1. Ru2Y5O12 (C2/m): HLE17 (remark: doubtful: differences from other cells or methods may come from unequal k-meshes, smearings or other settings) largest single-site spin moment (m_max) 1.800 μB
2. Gd7O12 (R-3): r2SCAN50 largest single-site spin moment (m_max) 6.973 μB
3. NiCuSrF6 (C2), (100) face, 8.1 Å film: DFT-r2SCAN largest single-site spin moment (m_max) 1.749 μB
4. CoSnMgF6 (P312), (11-20) face, 10.6 Å film: DFT-HSE06 largest single-site spin moment (m_max) 2.721 μB
5. CuBaO6I (P312): TASK largest single-site spin moment (m_max) 0.945 μB
6. akimotoite (MgSiO3) (R-3), iridium substitutional on magnesium, 1 in 14: DFT-PBEsol (remark: doubtful: differences from other cells or methods may come from unequal k-meshes, smearings or other settings) largest single-site spin moment (m_max) 0.648 μB
7. Sr2CoCuP2 (P-6m2), (11-20) surface, 3.9 Å film: DFT-HSE06 largest single-site spin moment (m_max) 1.828 μB
8. GaCr2V2Se8 (Imm2), (110) face, 15.1 Å film: HSEsol largest single-site spin moment (m_max) 3.101 μB
9. Mg4KSb3 (P4/mmm), neutral antimony-site vacancy (8-fold site), 32-atom cell: r2SCAN0 largest single-site spin moment (m_max) 0.023 μB
10. RuBa2O2Se2 (C2/m): DFT-HSE06 largest single-site spin moment (m_max) 1.311 μB
11. Fe2HfSr3O9 (P-3m1): r2SCAN+rVV10 largest single-site spin moment (m_max) 3.362 μB
12. Ti2V2O7 (C2/m): DFT-HSE06 largest single-site spin moment (m_max) 1.651 μB
13. TiVO4 (Pmma), (100) surface, 5.7 Å film: DFT-PBEsol (remark: doubtful: the result may have an error that comes from the set-up or the analysis) largest single-site spin moment (m_max) 0.711 μB
14. CoSrO6At (P312), neutral hydrogen interstitial, 27-atom cell: DFT-HSE06 (remark: doubtful: differences from other cells or methods may come from unequal k-meshes, smearings or other settings) largest single-site spin moment (m_max) 0.362 μB
15. RbFeS2 (Immm): DFT-r2SCAN largest single-site spin moment (m_max) 3.320 μB [experiment: RbFeS2 (C2/c): ordered moment = 1.83 μB (for Fe, ordered moment quoted from Bronger and co-workers)]
16. PtVS4 (C2/m), freestanding sheet, 2 layers: HSE06+D3(BJ) largest single-site spin moment (m_max) 1.230 μB